First-principles data

PBEsol gives a sheet of CrBr2Cl a conduction band minimum below the vacuum level of 4.63 eV.
rev-vdW-DF2 predicts that tetragonal Fe2AsCl in P4mm, tetragonal has a cell parameter a of 3.439 Å and a lattice constant c of 6.002 Å.
r²SCAN gives orthorhombic iridium nickel silicide (IrNiSi2) in Pmc21, orthorhombic a calculated energy gap of 0.00 eV.
r²SCAN gives hexagonal tantalum nitride (TaN) in P63/mmc, hexagonal a density of electronic states g(E) within roughly 0.4 eV on either side of the Fermi level of 0.236 states/eV per atom.
PBE gives the (11-20) face of trigonal strontium cadmium antimonide (SrCd2Sb2) in P-3m1, trigonal (7.2 Å film) an ionization potential of 4.02 eV.
PBE+D3(BJ) predicts that the (110) surface of NaAgO in F-43m (4.0 Å film) has a conduction band minimum below the vacuum level of 4.08 eV.
rVV10 predicts that tetragonal Mo-Co compound MoCo(101) surface in P4/mmm, tetragonal (17.0 Å film) (remark: doubtful: it includes the strain energy of another functional's geometry) has a surface energy γ of 2.77 J/m².
LDA predicts that Mo2Te3S in Cm (remark: doubtful: it includes the strain energy of another functional's geometry) has a formation energy from the elements of -0.40 eV per atom.
PBEsol gives hexagonal Cd-Pb compound CdPb(11-20) surface in P-6m2, hexagonal (8.5 Å film) an average nearest-neighbour interatomic distance of 3.050 Å, an extent of the slab's atomic coordinates along the surface normal of 6.758 Å and a minimum interatomic distance of 2.920 Å.
r²SCAN predicts that rhombohedral Ag2Ti3TeP6O24 in R3, rhombohedral has a mass per unit volume of 3.718 g cm⁻³, an average nearest-neighbour interatomic distance of 1.634 Å, a cell parameter a of 8.553 Å, a lattice constant c of 22.35 Å and an average bond length from Ag to its 6 closest atoms of 2.557 Å.
MACE-MPA-0+D3(BJ) (machine-learned potential) predicts that a sheet of 3R-MoSSe in R3m (1 layer) has a formation energy from the elements of -0.74 eV per atom.
PBEsol predicts that monoclinic Li4H3O3Cl in P21/m, monoclinic has a CBM effective mass of 0.57 mₑ.
PBEsol gives the (11-20) surface of In2AlAs2Sb in P3m1 (8.7 Å film) an average nearest-neighbour interatomic distance of 2.572 Å, an extent of the slab's atomic coordinates along the surface normal of 7.188 Å and a minimum interatomic distance of 2.431 Å.
HSE06@PBE gives the (010) surface of In2Al2PAs3 in Cm (6.1 Å film) a conduction band minimum below the vacuum level of 4.59 eV.
PBE predicts that neutral antisite Al on the Ir sublattice (site 3 of 3) in orthorhombic Ir-Co-Al compound Ir5CoAl6 in Cmmm, orthorhombic (36-atom cell, from the pure elements) has an E_f of 2.27 eV.
PET-OMAD-S (machine-learned potential) predicts that Nb replacing Zr in hexagonal zirconium nitride (ZrN) in P63/mmc, hexagonal (1 in 18) has a substitution energy of 1.14 eV.
RPBE predicts that corundum-type In2O3(10-11) surface in R-3c, rhombohedral (9.2 Å film) has a calculated direct band gap of 0.743 eV. Experimentally, In2O3 (Ia-3) has an optical gap of 3.75 eV (undoped).
SevenNet-l3i5 (machine-learned potential) gives orthorhombic ordered Zr0.5Ti0.5Si in Pmn21, orthorhombic (remark: without LO-TO splitting) a top zone-centre optical mode of 412 cm-1.
PBEsol predicts that Li replacing Mg (site 2 of 2) in orthorhombic ordered Mg0.75Cd0.25F2 in Cmcm, orthorhombic (1 in 6) (remark: doubtful) has a total magnetic moment per cell of 0.341 μB and a max. atomic spin moment m_s of 0.118 μB.
PBE+D3(BJ) gives monoclinic Te11Se in C2, monoclinic a mass per unit volume of 6.512 g cm⁻³, an average nearest-neighbour interatomic distance of 2.848 Å, a cell parameter a of 14.87 Å, a b lattice parameter of 8.601 Å, a lattice constant c of 5.911 Å and a conventional unit-cell parameter β of 90.13 deg.
MACE-MPA-0+D3(BJ) (machine-learned potential) gives monoclinic sodium niobium chloride (NaNbCl6) in P21/c, monoclinic a cell volume per atom of 26.1 Å³/atom. Experiment gives it a volume of 26.04 Å³/atom (diffraction).
PBEsol gives the (11-20) face of rhombohedral cadmium copper selenide (CdCuSe2) in R3m, rhombohedral (4.0 Å film) a calculated energy gap of 0.00 eV.
HSEsol predicts that an atomically thin sheet of α-SnSe (2 layers) has a calculated energy gap of 1.21 eV. In the lab, SnSe (alpha phase, Pnma) shows a band gap of 1.4 eV (few layers, film, 6 layers, 4.2 K, scanning tunneling spectroscopy).
HSE06@PBE predicts that monoclinic ordered YTa0.5Nb0.5O4 in C2, monoclinic has a calculated largest gap near E_F of 5.653 eV and a calculated HOMO-LUMO gap of 5.653 eV.